{"formula": "hcp Re", "sg": "P63/mmc", "xc": "LDA", "density of states within about 0.4 eV of the Fermi level [states/eV per atom]": 0.842}
{"formula": "Ag3VTe4", "sg": "P-43m", "case": "+2% biaxial strain in the (110) plane, other dimensions held", "xc": "HSE06", "mean distance to the nearest neighbour [Å]": 2.643, "shortest distance from Ag to its first shell of neighbours [Å]": 2.764, "longest distance from Ag to its first shell of neighbours [Å]": 2.775}
{"formula": "MgCu2HfTe4", "sg": "I-42m", "xc": "HSE06", "calculated band gap [eV]": 1.9}
{"formula": "Zr4V3CrGe4", "sg": "C2/m", "case": "at 10 GPa", "xc": "r²SCAN+rVV10", "volume [Å³ per atom]": 16}
{"formula": "CuGe2Te3", "sg": "Imm2", "xc": "LDA", "density of states within about 0.2 eV of the Fermi level [states/eV per atom]": 0.385}
{"formula": "La5Ag", "sg": "P4/mmm", "case": "+1% biaxial strain in the (110) plane", "xc": "HSE06", "lowest optical phonon at the zone centre (negative if imaginary) [cm⁻¹]": 40.47}
{"formula": "Li2CuAsS4", "sg": "I-42m", "xc": "SCAN+rVV10", "mean electron mass [electron masses]": 0.42}
{"formula": "MgPb3Sn2Te6", "sg": "P3m1", "xc": "r2SCAN", "hole mass (harmonic mean over directions) [m_e]": 0.111}
{"formula": "ZrIr2Zn", "sg": "P4/mmm", "xc": "vdW-DF2", "density of states within about 0.2 eV of the Fermi level [states/eV per atom]": 0.254}
{"formula": "AuSnAs", "sg": "R3m", "xc": "r²SCAN0", "calculated band gap [eV]": 2.1}
{"formula": "Ni4Sn5Ge3", "sg": "P-43m", "case": "+2.4% uniaxial strain along [001]", "xc": "HSE06", "energy relative to the unstrained cell [meV/atom]": 4.201, "uniaxial stress, positive in tension [GPa]": 3.054}
{"formula": "In4PAsSb2", "sg": "P-4m2", "xc": "SevenNet-l3i5 (machine-learned potential)", "elastic constant C44 [GPa]": 21.24, "Poisson's ratio (Hill average)": 0.316, "Vickers hardness (empirical estimate) [GPa]": 2.734, "longitudinal speed of sound in a polycrystal [km/s]": 3.594, "transverse speed of sound in a polycrystal [km/s]": 1.863, "elastic Debye temperature [K]": 195.2}
{"formula": "TaTiNbAu", "sg": "P4mm", "case": "on the lattice of HfTiNbAu", "xc": "r2SCAN", "lowest optical phonon at the zone centre (negative if imaginary) [cm⁻¹]": 84.75}
{"formula": "Hg2Br3I", "sg": "Cm", "xc": "HSE06+D3", "lowest optical phonon at the zone centre (negative if imaginary) [cm⁻¹]": 10.64}
{"formula": "TlInSeCl6", "sg": "I-4", "xc": "PBEsol", "mean electronic relative permittivity": 5.131, "long-wavelength refractive index (mean over directions)": 2.265}
{"formula": "InGaAl2N4", "sg": "C2/m", "case": "at 5 GPa", "xc": "PBEsol on HSE06 bands+SOC", "electron mobility at 300 K (mean over directions) [cm²/(V s)]": 330.2}
{"formula": "Fe4CoSn", "sg": "P4/mmm", "xc": "LDA", "density of states within about 0.4 eV of the Fermi level [states/eV per atom]": 1.115, "spin polarisation near the Fermi level [%]": -35.00, "largest spin moment on one atom [μB]": 2.572}
{"formula": "N2H8AtCl", "sg": "F-43m", "case": "at 3 GPa", "xc": "PBEsol+SOC", "volume [Å³ per atom]": 10}
{"formula": "WAg5", "sg": "R32", "xc": "EAM (force field)", "elastic constant C44 [GPa]": 28.91, "Poisson's ratio (Hill average)": 0.354, "longitudinal speed of sound in a polycrystal [km/s]": 3.717, "transverse speed of sound in a polycrystal [km/s]": 1.768, "elastic Debye temperature [K]": 229.0}
{"formula": "TlSrBr3", "sg": "R3c", "xc": "LDA", "hole mass (harmonic mean over directions) [m_e]": 1.739}
{"formula": "Nb2CoIr3", "sg": "R-3m", "xc": "r2SCAN", "net moment [μB per atom]": 0.3}
{"formula": "AgSnP", "sg": "R3m", "xc": "PET-OMat-S+D3(BJ) (machine-learned potential)", "bulk modulus [GPa]": 46}
{"formula": "HfZrS4", "sg": "P2/m", "case": "-3% uniaxial strain along [010], other dimensions held", "xc": "HSE06+D3", "calculated smallest direct gap [eV]": 1.509, "energy relative to the unstrained cell [meV/atom]": 10.00, "uniaxial stress, positive in tension [GPa]": -4.601}
{"formula": "KNa2BiBr6", "sg": "R3", "case": "-0.8% biaxial strain in the (0001) plane", "xc": "MACE-MPA-0 (machine-learned potential)", "energy relative to the unstrained cell [meV/atom]": 0.304, "mean in-plane stress, positive in tension [GPa]": -0.171}
{"formula": "ScHf2N3", "sg": "Immm", "xc": "PET-MAD-S 1.6 (machine-learned potential)", "shear modulus (Hill average) [GPa]": 157.7, "Young's modulus (Hill average) [GPa]": 381.0, "Poisson's ratio (Hill average)": 0.208, "longitudinal speed of sound in a polycrystal [km/s]": 6.333, "transverse speed of sound in a polycrystal [km/s]": 3.846, "elastic Debye temperature [K]": 560.1}
{"formula": "tetragonal SiS2", "sg": "I-42d", "case": "+1.6% biaxial strain in the (110) plane, other dimensions held", "xc": "HSE06", "calculated band gap [eV]": 4.3}
{"formula": "SiGe", "sg": "Amm2", "case": "on the lattice of SiSn", "xc": "GFN1-xTB (tight binding)", "remark": "without LO-TO splitting", "top optical phonon [cm⁻¹]": 313, "measured": "Si0.5Ge0.5 (diamond-type random alloy, Fd-3m): highest zone-centre phonon = 490 cm⁻¹ (film, 300 K, Raman scattering)"}
{"formula": "Ru5GeSi4", "sg": "P4/mmm", "xc": "TM", "remark": "doubtful: the k-mesh, or the interpolation on it, may be too coarse", "density of states within about 0.2 eV of the Fermi level [states/eV per atom]": 0.100}
{"formula": "Cs2SnP2", "sg": "Ibam", "xc": "PBEsol", "static permittivity": 12}
{"formula": "galena (lead monosulfide)", "sg": "Fm-3m", "case": "-0.5% uniaxial strain along [110]", "xc": "MACE-MPA-0 (machine-learned potential)", "volume [Å³ per atom]": 27, "measured": "unstrained PbS (Fm-3m): volume = 25.98 Å³/atom (200 K, diffraction)"}
{"formula": "Sc2AuGa3", "sg": "P3m1", "xc": "LDA", "remark": "doubtful: it includes the strain energy of another functional's geometry", "energy of formation [eV per atom]": -0.7}
{"formula": "CGe2Si5", "sg": "I-42m", "case": "+0.75% shear strain between [110] and [001]", "xc": "PET-OMat-S+D3(BJ) (machine-learned potential)", "remark": "without LO-TO splitting", "top optical phonon [cm⁻¹]": 674}